First-principles data

Pd8CuAuIn6 (space group I4/mmm, tetragonal) by r2SCAN => volume 17 Å³ per atom
RbTaF6 (space group R-3m, rhombohedral) by r2SCAN => onset of strong absorption (10 per μm) 7.157 eV, reflectance at 589 nm 4.170 %, refractive index at 589 nm 1.513, extinction coefficient at 589 nm 0.000, refractive index at 193 nm 1.809, extinction coefficient at 193 nm 0.000
bcc Nb, +1.6% biaxial strain in the (110) plane by PBEsol => volume 18 Å³ per atom; vs experimental value: unstrained Nb (Im-3m): volume = 18.07 Å³/atom (diffraction)
Au2InBi (space group P4/mmm, tetragonal) by HSE06 (remark: doubtful: the k-mesh, or the interpolation on it, may be too coarse) => volume 25 Å³ per atom
Ni4AgPdSn8 (space group C2/m, monoclinic), -2% biaxial strain in the (001) plane by HISS => density of states within about 0.4 eV of the Fermi level 0.244 states/eV per atom, energy relative to the unstrained cell 9.314 meV/atom, mean in-plane stress, positive in tension -3.926 GPa
CaZrTi2O7 (space group C2) by MACE-MPA-0+D3(BJ) (machine-learned potential) (remark: without LO-TO splitting) => highest zone-center phonon 804 cm⁻¹
Tl2TaSBr5 (space group I4mm) by PET-OMAD-S (machine-learned potential) => volume 29 Å³ per atom
Be4Zn2Se5Te (space group P3m1, trigonal) by PBEsol => volume 20 Å³ per atom
In2AlGaSe6 (space group P1, triclinic), +1.5% uniaxial strain along [001] by r2SCAN => volume 28 Å³ per atom
Au2ZnSiS4 (space group I-4, tetragonal) by PBEsol => volume 20 Å³ per atom
tetradymite (Bi2Te2S) (space group R-3m, rhombohedral) by M06-SX => theoretical band gap 0.8 eV; vs experimental value: band gap = 0.22 eV (polycrystal, from the Seebeck coefficient against temperature)
Nb2Ru3 (space group I4/mmm, tetragonal), on the lattice of V2Ru3 by OFR2 => density of states within about 0.2 eV of the Fermi level 0.955 states/eV per atom
Mg2Cd3ZnS6 (space group P2/m) by SevenNet-0 (machine-learned potential) (remark: without LO-TO splitting) => highest zone-center phonon 305 cm⁻¹
Sr2CdSeO6 (space group Fm-3m, cubic), on the lattice of Ba2CdSeO6 by r²SCANh => theoretical smallest direct gap 1.451 eV
C3H4I2O2 (space group P2_1/c, monoclinic) by r²SCAN+D3(BJ)-ATM => theoretical smallest direct gap 3.030 eV
Ge3Si3N8 (space group R3), +1.5% uniaxial strain along [0001] by PET-MAD-S 1.6 (machine-learned potential) => energy relative to the unstrained cell 3.100 meV/atom, uniaxial stress, positive in tension 6.540 GPa